{"formula": "Nb6OsPt (211) surface", "sg": "Pm-3", "xc": "r2SCAN", "work function [eV]": 4.0}
{"formula": "Ti5MoN6 (131) surface", "sg": "C2/m", "xc": "r2SCAN", "work function [eV]": 2.9}
{"formula": "Ta5Os (11-2) surface", "sg": "C2/m", "xc": "r2SCAN", "work function [eV]": 4.7}
{"formula": "fluorite-type CoSi2", "sg": "Fm-3m", "case": "(110) surface, no spin", "xc": "r2SCAN", "work function [eV]": 5.0, "measured": "CoSi2 (Fm-3m): work function 4.77 eV (photoemission in ultrahigh vacuum)"}
{"formula": "Sc3PN", "sg": "Cmcm", "case": "(130) surface", "xc": "r2SCAN", "work function [eV]": 3.2}
{"formula": "La2Ru (110) surface", "sg": "Pnma", "xc": "r2SCAN", "work function [eV]": 2.7}
{"formula": "HfTi2Ge (131) surface", "sg": "Cmcm", "xc": "PBEsol", "work function [eV]": 4.3}
{"formula": "copper thiochromite (100) surface", "sg": "Fd-3m", "xc": "r2SCAN", "work function [eV]": 5.8}
{"formula": "Nb5Ge (131) surface", "sg": "Cmmm", "xc": "LDA", "work function [eV]": 4.7}
{"formula": "Ta8W (301) surface", "sg": "I4/mmm", "xc": "PBEsol", "work function [eV]": 4.8}
{"formula": "Ta6CN2 (2-1-12) surface", "sg": "P-31m", "xc": "r2SCAN", "work function [eV]": 3.9}
{"formula": "mercury (100) surface", "sg": "Pm-3m", "xc": "r2SCAN", "work function [eV]": 4.1, "measured": "Hg (solid): work function 4.49 eV (bulk, stated for liquid or solid)"}
{"formula": "CaPtGe (210) surface", "sg": "Pnma", "xc": "r2SCAN", "work function [eV]": 3.4}
{"formula": "Lu3Si4 (112) surface", "sg": "Immm", "xc": "r2SCAN", "work function [eV]": 4.0}
{"formula": "Y3CdN (130) surface", "sg": "Imma", "xc": "r2SCAN", "work function [eV]": 2.9}
{"formula": "L12 Cu3Ag (111) surface", "xc": "RPBE", "work function [eV]": 4.5}
{"formula": "YAl2Si2 (10-12) surface", "sg": "P-3m1", "xc": "r2SCAN", "work function [eV]": 4.3}
{"formula": "AgCuSnTe3 (102) surface", "sg": "P21/m", "xc": "r²SCAN+rVV10", "work function [eV]": 5.1}
{"formula": "CaRh3 (11-1) surface", "sg": "C2/m", "xc": "r2SCAN", "work function [eV]": 4.0}
{"formula": "Fe8Co (101) surface", "sg": "I4/mmm", "xc": "r2SCAN", "work function [eV]": 4.0}
{"formula": "HfPt3", "sg": "Pmmn", "case": "(102) surface", "xc": "r2SCAN", "work function [eV]": 4.8}
{"formula": "ErIrGa (210) surface", "sg": "Pnma", "xc": "r2SCAN", "work function [eV]": 3.8}
{"formula": "ZrCu4Ag (100) surface", "sg": "F-43m", "xc": "r²SCAN+rVV10", "work function [eV]": 4.6}
{"formula": "body-centered cubic vanadium (310) surface", "xc": "PBEsol", "work function [eV]": 3.9, "measured": "V (Im-3m): work function 4.3 eV"}
{"formula": "LaPd2Ga (100) surface", "sg": "Pnma", "xc": "PBEsol", "work function [eV]": 2.7}
{"formula": "molybdenum digermanide (101) surface", "sg": "Pnma", "xc": "r2SCAN", "work function [eV]": 4.5}
{"formula": "Fe2Co5Ge", "sg": "Pbam", "case": "(120) surface", "xc": "r2SCAN", "work function [eV]": 4.3}
{"formula": "ZrCuSn (101) surface", "sg": "Pnma", "xc": "r2SCAN", "work function [eV]": 4.4}
{"formula": "Lu2Co3Al (20-25) surface", "sg": "R-3m", "xc": "r2SCAN", "work function [eV]": 3.4}
{"formula": "ordered Ta1.75Nb0.25W (101) surface", "sg": "Immm", "xc": "r²SCAN+rVV10", "work function [eV]": 4.1}
{"formula": "WSi (103) surface", "sg": "P4/nmm", "xc": "r2SCAN", "work function [eV]": 4.5}
{"formula": "Pd2Sb (110) surface", "sg": "I4/mmm", "xc": "r2SCAN", "work function [eV]": 4.7}